Computed values

BaAu₂ (No. 191), +1% equibiaxial strain in (101̄0) by DFT (PBEsol) -> electron-phonon coupling constant λ 0.311, electrons' mean free path at 300 K 12.31 nm
fcc Pt, [110] axis strained uniaxially by -0.8% by DFT (r2SCAN) -> electron-phonon coupling constant λ 0.698, electrons' mean free path at 300 K 5.083 nm [experimental value: unstrained Pt (Fm-3m): electron–phonon coupling constant 0.6 (empirical, from tunnelling, Tc and specific heat)]
rock salt ScSb by DFT (r2SCAN) -> electron-phonon coupling constant λ 0.093, electrons' mean free path at 300 K 31.12 nm
WRe (Pm-3m) by DFT (PBEsol) -> electron-phonon coupling constant λ 1.462, electrons' mean free path at 300 K 2.451 nm
bcc V, +0.75% equibiaxial strain in (110) by DFT (r2SCAN) (remark: doubtful) -> electron-phonon coupling constant λ 1.889, electrons' mean free path at 300 K 1.339 nm [experimental value: unstrained V (Im-3m): electron–phonon coupling constant 0.82 (inversion of superconducting tunnelling spectra)]
B2 LuAg by DFT (r2SCAN) -> electron-phonon coupling constant λ 0.313, electrons' mean free path at 300 K 8.682 nm
LiCd (Fd-3m), on the lattice of LiAl by DFT (PBEsol) -> electron-phonon coupling constant λ 0.331, electrons' mean free path at 300 K 16.16 nm
Al (Fm-3m), +0.5% uniaxial strain along [110] by DFT (PBEsol) -> electron-phonon coupling constant λ 0.412, electrons' mean free path at 300 K 22.76 nm [experimental value: unstrained Al (fcc, Fm-3m): electron–phonon coupling constant 0.42 (proximity tunnelling spectroscopy)]
orthorhombic OsB2 (Pmmn), +1.2% biaxial strain in the (010) plane by DFT (PBEsol) -> electron-phonon coupling constant λ 0.474, electrons' mean free path at 300 K 6.557 nm [experimental value: unstrained OsB2 (Pmmn): electron–phonon coupling constant 0.5 (by McMillan's formula, inverted McMillan formula)]
WNb (No. 221), using the WMo cell parameters by DFT (PBEsol) -> electron-phonon coupling constant λ 0.239, electrons' mean free path at 300 K 20.66 nm
CsCl-type SrCd, sheared by +2.25% between the [001] and [110] axes by DFT (PBEsol) -> electron-phonon coupling constant λ 0.345, electrons' mean free path at 300 K 7.945 nm
CsCl-type RuZr by DFT (PBEsol) -> electron-phonon coupling constant λ 0.171, electrons' mean free path at 300 K 31.60 nm
γ-VH₂ (No. 225) by DFT (PBEsol) -> electron-phonon coupling constant λ 0.307, electrons' mean free path at 300 K 6.005 nm
Cu (Fm-3m) by DFT (r2SCAN) -> electron-phonon coupling constant λ 0.125, electrons' mean free path at 300 K 39.87 nm [experimental value: electron–phonon coupling constant 0.08 (femtosecond pump-probe reflectivity)]
B2 ScRu (Pm-3m) by DFT (r2SCAN) -> electron-phonon coupling constant λ 0.367, electrons' mean free path at 300 K 11.08 nm
3C-Ag, sheared by +3% between the [001] and [110] axes by DFT (r2SCAN) -> electron-phonon coupling constant λ 0.140, electrons' mean free path at 300 K 49.27 nm [experimental value: unstrained Ag (Fm-3m): electron–phonon coupling constant 0.1 (point-contact (transport-like) lambda, free-electron model, point-contact spectroscopy)]